LDA gives ordered Ge1.5Si1.5N4 in #146 (ε_biax = -3.6% in the (0001) plane, all other strains zero) a calculated minimum direct energy gap of 3.554 eV.
PBEsol gives AgInAu4 in #146 ((0001) plane strained biaxially by -1%) (remark: doubtful) a strain energy per atom of 2.510 meV atom⁻¹.
PBEsol gives SnTi2Sr3O9 in #123 (under uniaxial strain of -1.6% in the [001] direction) a mean atomic volume of 12 Å3/atom.
PET-OMat-S (machine-learned potential) gives AgBi in P4/mmm a mean atomic volume of 25 Å3/atom.
PET-OMat-S (machine-learned potential) predicts that TaFeLaNaO6 in #216 (pressurized to 9 GPa) has a mean atomic volume of 11 Å3/atom.
HSE06 gives SnO2 in P3221 a calculated minimum direct energy gap of 3.414 eV. In experiments on SnO2 (rutile, P42/mnm), the band gap is 3.8 eV (powder, UV-vis-NIR diffuse reflectance).
r2SCAN predicts that NbVSe4 in #65 has a magnetic moment of 0.3 μB per atom.
r²SCAN+D3(BJ) predicts that PNbS4 in #8 has a P-site bond length averaged over the 6 nearest neighbours of 2.334 Å.
LDA gives CuZr in R-3m (remark: doubtful: it includes the strain energy of another functional's geometry) a ΔE_f of 0.2 eV atom⁻¹.
LAK gives NbTiGe2Si2 in #5 a density of states N(E) averaged over approximately E_F ± 0.2 eV of 0.248 states/eV per atom.
r2SCAN predicts that BiInCa4 in #99 has a density of states N(E) averaged over approximately E_F ± 0.2 eV of 0.682 states/eV per atom.
RPBE gives GaNi6Si2 in #189 a density of states N(E) averaged over approximately E_F ± 0.2 eV of 0.565 states/eV per atom.
LAK predicts that AlZr3HfN3 in #187 has a density of states N(E) averaged over approximately E_F ± 0.4 eV of 0.246 states/eV per atom.
PBEsol predicts that ZrNb2 in I4/mmm has a density of states N(E) averaged over approximately E_F ± 0.2 eV of 1.484 states/eV per atom.
PBEsol gives B2 RuAl in Pm-3m (on the lattice of RuGa) a density of states N(E) averaged over approximately E_F ± 0.2 eV of 0.796 states/eV per atom, a Fermi velocity averaged over the Fermi surface of 5.578 10⁵ m/s, a G_H of 110.5 GPa, a VRH-averaged elastic modulus E of 281.6 GPa, an elastic modulus C11 of 322.2 GPa and an elastic modulus C12 of 150.2 GPa. In the lab, unstrained RuAl (Pm-3m) shows a shear modulus of 106 GPa (polycrystal, experimental column of Table 8). In the lab, unstrained RuAl (B2, Pm-3m) shows a Young's modulus of 267 GPa.
PBEsol predicts that TaSi2 in I4/mmm has a ρ of 9.116 g/cc, an average distance from each atom to its closest neighbor of 2.666 Å, an a-axis lattice constant of 3.254 Å, a cell length c of 8.156 Å and a Ta-site bond length averaged over the 12 nearest neighbours of 2.780 Å. In the lab, TaSi2 (P6222) shows a density of 9.1 g/cm³ (ceramic, 298 K).